Task: estimate the r²SCAN result for HfV2C2 (R-3m).
Answer: mean atomic volume 11.6 Å³ per atom

Task: estimate the r²SCAN+rVV10 result for B3N2P (R32).
Answer: mean atomic volume 12.5 Å³ per atom

Q: What does MACE-MPA-0 (machine-learned potential) give for VRhSb (F-43m) (at 7.5 GPa)?
A: The mean atomic volume is 17.8 Å³ per atom.

Q: What does PET-OMat-S (machine-learned potential) give for Au4Si (I-42m) (-3% uniaxial strain along [110])?
A: The mean atomic volume is 18.4 Å³ per atom.

Task: estimate the GGA-PBEsol result for TiZr2N3 (P63/mmc).
Answer: mean atomic volume 13.0 Å³ per atom

Task: estimate the revTPSS result for BaLi2Te2 (I4/mmm).
Answer: mean atomic volume 28.4 Å³ per atom

Q: What does vdW-DF3-opt1 give for ZrRh2Cu (P4/mmm)?
A: The mean atomic volume is 14.6 Å³ per atom.

Task: estimate the GGA-PBEsol result for NbRhPtAg (I-4m2).
Answer: mean atomic volume 15.3 Å³ per atom

Task: estimate the PET-OMAD-S (machine-learned potential) result for cotunnite-type lead(II) bromide (Pnma).
Answer: mean atomic volume 30.0 Å³ per atom
When PbBr2 (Pnma) is measured, the volume is 30.34 Å³/atom (diffraction).

Q: What does SOGGA give for CaCd3ZnTe5 (R3m)?
A: The mean atomic volume is 34.0 Å³ per atom.

Task: estimate the DFT-LDA result for Pb5SSeTe3 (R3m).
Answer: mean atomic volume 29.4 Å³ per atom

Task: estimate the rVV10 result for WSnS2Se2 (P-3m1).
Answer: mean atomic volume 22.5 Å³ per atom

Q: What does GGA-PBEsol give for TiHf2 (Cmmm)?
A: The mean atomic volume is 19.8 Å³ per atom.

Q: What does SevenNet-l3i5 (machine-learned potential) give for InGa2N2As (P3m1) (+1.2% biaxial strain in the (10-10) plane)?
A: The mean atomic volume is 16.9 Å³ per atom.

Task: estimate the PET-OMat-S (machine-learned potential) result for TlSnBr3 (R3c).
Answer: mean atomic volume 39.8 Å³ per atom

Task: estimate the r²SCAN result for InGaAl2N4 (P3m1).
Answer: mean atomic volume 11.9 Å³ per atom

Q: What does r²SCAN give for Nb2Al (I4/mcm)?
A: The mean atomic volume is 17.4 Å³ per atom.

Task: estimate the GGA-PBEsol result for TiGaSi (Cmcm) (-0.8% uniaxial strain along [010]).
Answer: mean atomic volume 14.6 Å³ per atom

Task: estimate the PET-OMat-S (machine-learned potential) result for Pd2AuCu3 (P4/mmm).
Answer: mean atomic volume 14.0 Å³ per atom

Q: What does MACE-MPA-0 (machine-learned potential) give for CuInSiS4 (I-4)?
A: The mean atomic volume is 22.3 Å³ per atom.

Q: What does GGA-PBEsol give for InGaAl2Sb4 (P-4m2) (at 3 GPa)?
A: The mean atomic volume is 28.8 Å³ per atom.

Q: What does MACE-MPA-0 (machine-learned potential) give for Nb3W5 (P4/mmm)?
A: The mean atomic volume is 16.8 Å³ per atom.

Task: estimate the r²SCAN result for BaHOI (P63mc).
Answer: mean atomic volume 26.6 Å³ per atom

Q: What does HSE give for Sn3InO (Pm-3m) (-2% biaxial strain in the (001) plane)?
A: The mean atomic volume is 22.4 Å³ per atom.